Within DFT-PBE, rhombohedral KO3Nb (R3m) is found to have a calculated energy band gap of 2.46 eV.

Y2AsP (P4/mmm) was studied in DFT-HSE06, where its calculated energy band gap equals 0.00 eV.

Fe2SeS3 (Pm) was studied in DFT-PBE, where its calculated energy band gap equals 0.63 eV.

Within DFT-HSE06, ZnO (F-43m) (+2.25% biaxial strain in the (001) plane, other dimensions held) is found to have a calculated energy band gap of 2.26 eV. Measurements on unstrained ZnO (zinc blende, F-43m) find a band gap of 3.27 eV.

YNiSb (F-43m) was studied in DFT-HSE06, where its calculated energy band gap equals 0.47 eV.

Within DFT (LDA), In4P3As (P-43m) (with the lattice vectors of In4P3Sb) (remark: doubtful: the gap is so narrow that the bands may be crossed or inverted) is found to have a calculated energy band gap of 0.04 eV.

Within DFT-PBE, D03 Cu3Al (+0.8% biaxial strain parallel to (001)) is found to have a calculated energy band gap of 0.00 eV.

Within DFT-r2SCAN, K2PdBr4 (P4/mmm) (+1% [001] uniaxial strain) is found to have a calculated energy band gap of 1.41 eV. In experiments on unstrained K2PdBr4 (P4/mmm), the optical gap is 1.82 eV (single crystal, 8 K, optical absorption).

Within DFT-PBE, ScAlN2 (R3m) (+1.6% [1-100] uniaxial strain) is found to have a calculated energy band gap of 2.91 eV.

rock salt MgO (3 GPa) was studied in B3LYP, where its calculated energy band gap equals 7.14 eV. Measurements on MgO (rock-salt, Fm-3m) at ambient pressure find a band gap of 8.0 eV (approximate value).

Within DFT-PBEsol, Cs2AgSbCl6 double perovskite (Fm-3m) (2 GPa) is found to have a calculated energy band gap of 1.00 eV.

Within GW (G0W0@LDA), fluorite-type SrCl2 (Fm-3m) (at 3 GPa) (remark: doubtful: the step to a band edge, which was taken from another method's bands, may not hold here) is found to have a calculated energy band gap of 7.90 eV. In experiments on SrCl2 (Fm-3m) at ambient pressure, the band gap is 7.5 eV (Cl K and L2).

zinc blende GaAs (F-43m) (2 GPa) was studied in DFT-r2SCAN, where its calculated energy band gap equals 1.17 eV. In experiments on GaAs (F-43m) at ambient pressure, the band gap is 1.37 eV (surface-barrier photoresponse).

β-Li3N (P63/mmc) (-1.5% uniaxial strain along [1-100]) was studied in HSE06@PBE, where its calculated energy band gap equals 2.29 eV. In experiments on unstrained Li3N (P6/mmm), the band gap is 2.2 eV (300 K).

Within DFT-PBE, TiAlN2 (P-4m2) is found to have a calculated energy band gap of 0.00 eV.

Within rSCAN, GaAl2NP2 (P3m1) (-2.25% equibiaxial strain in (0001), other strain components zero) is found to have a calculated energy band gap of 0.52 eV.

wurtzite CdSe (P63mc) (at 1 GPa) was studied in revPBE, where its calculated energy band gap equals 0.66 eV. In experiments on CdSe (α, P63mc) at ambient pressure, the band gap is 1.74 eV (298 K).

cubic BaF2 (Fm-3m) was studied in DFT-HSE06, where its calculated energy band gap equals 8.84 eV. Experimentally, it has a band gap of 11.0 eV (cubic fluorite).

Within PBE+D3(BJ), CsCl-type LiAg (Pm-3m) is found to have a calculated energy band gap of 0.00 eV.

Within DFT-PBE, Mg3ZnO4 (Pm-3m) is found to have a calculated energy band gap of 2.22 eV.

Within HSE06@PBE, cubic SrF2 is found to have a calculated energy band gap of 9.10 eV.

Within DFT-PBEsol, delta-HfN (-3.6% equibiaxial strain in (110), other strain components zero) is found to have a calculated energy band gap of 0.00 eV. In experiments on unstrained HfN (Fm-3m), the band gap is 0 eV (a metal, no gap).

Within PBE0, LiCdPS4 (I-4) (on the lattice of LiZnPS4) is found to have a calculated energy band gap of 4.57 eV.

Within DFT-PBE, hcp Lu (4 GPa) is found to have a calculated energy band gap of 0.00 eV. In experiments on Lu (P63/mmc) at ambient pressure, the band gap is 0 eV (a metal, no gap).